| crystal | symmetry | system | theory | result | experiment |
|---|---|---|---|---|---|
| ordered PbSe0.8Te0.2 | Immm, no. 71 | (010) surface, film 9.3 angstroms in thickness | LDA | electron affinity 4.0 eV | - |
| Zn2PN3 | Cmc21 | - | r²SCAN | lattice constant a 9.329 Å; lattice constant b 5.448 Å; lattice constant c 4.931 Å | a = 9.418, b = 5.44, c = 4.948 Å (powder X-ray diffraction, on the paper's own axes) |